With DFT (PBEsol), we obtain for BN (space group F-43m) (+1% biaxial strain in the (111) plane) a volume of 6.0 Å³ per atom. When unstrained BN (F-43m) is measured, the volume is 5.91 Å³/atom (diffraction).
With DFT (r2SCAN), we obtain for TiWVC3 (space group P3m1) (+0.5% biaxial strain in the (10-10) plane) a volume of 9.9 Å³ per atom.
Calculations on Pt2ZrTiS4Se4 (space group C2/m) with DFT (LDA) yield a volume of 19.4 Å³ per atom.
With DFT (PBEsol), we obtain for Ti2Pt2AlSb (space group I-42d) a volume of 18.5 Å³ per atom.
Calculations on Cs2NaLiS2 (space group P-4m2) with vdW-DF-cx yield a volume of 27.6 Å³ per atom.
With PET-OMAD-S (machine-learned potential), we obtain for Zn3Ta2O8 (space group Cmce) a volume of 12.1 Å³ per atom. As measured, Zn3Ta2O8 (C2/c) has a volume of 12.26 Å³/atom (diffraction).
With SCAN+rVV10, we obtain for LiMgHgP (space group F-43m) a volume of 17.6 Å³ per atom.
With DFT (PBEsol), we obtain for ScBiV2O8 (space group I-4m2) a volume of 12.9 Å³ per atom.
With DFT (LDA), we obtain for ordered MgS0.5Te0.5 (space group I-42d) a volume of 26.9 Å³ per atom.
With PET-MAD-S 1.6 (machine-learned potential), we obtain for YCu4Al (space group F-43m) a volume of 14.7 Å³ per atom.
Calculations on ordered Mg0.5Zn0.5O (space group P4/nmm) (at 4 GPa) with WC yield a volume of 9.4 Å³ per atom.
With DFT (PBEsol), we obtain for GaAlB2P4 (space group Amm2) (-1% biaxial strain in the (001) plane) a volume of 15.4 Å³ per atom.
Calculations on Cs2NaTaSe4 (space group I-42m) with MACE-MPA-0+D3(BJ) (machine-learned potential) yield a volume of 33.9 Å³ per atom.
Calculations on α-cristobalite GeO2 with PET-MAD-S 1.6 (machine-learned potential) yield a volume of 14.7 Å³ per atom. In the lab, GeO2 (P42/mnm) shows a volume of 9.26 Å³/atom (diffraction).
Calculations on fluorite-type PtSn2 (space group Fm-3m) with DFT (r2SCAN) yield a volume of 22.7 Å³ per atom. Experiment gives PtSn2 (Fm-3m) a volume of 22.19 Å³/atom (diffraction).
Calculations on cubic ZrP with DFT (r2SCAN) yield a volume of 18.5 Å³ per atom. In experiments on it, the volume is 18.30 Å³/atom (diffraction).
Calculations on V4SnB2Se (space group P-6m2) with LDA+U yield a volume of 12.9 Å³ per atom.
Calculations on ordered Ge0.75Sn0.25C (space group P-6m2) with GFN1-xTB (tight binding) yield a volume of 17.9 Å³ per atom.
Calculations on Ta4CuNi2 (space group Cmmm) with EAM (force field) yield a volume of 14.9 Å³ per atom.
With DFT (PBEsol), we obtain for Sr2CaRuS6 (space group I4/m) a volume of 21.6 Å³ per atom.
Calculations on Ta8AlGaGe2 (space group P422) with DFT (r2SCAN) yield a volume of 16.8 Å³ per atom.
Calculations on InGa4P3Sb2 (space group R3m) with HISS yield a volume of 24.3 Å³ per atom.
With DFT (r2SCAN), we obtain for D022 TaAl3 (space group I4/mmm) (+1% biaxial strain in the (001) plane) a volume of 15.9 Å³ per atom. Measurements on unstrained TaAl3 (I4/mmm) find a volume of 15.75 Å³/atom (293 K, diffraction).
Calculations on HfMoGe (space group Pnma) with SOGGA yield a volume of 16.6 Å³ per atom.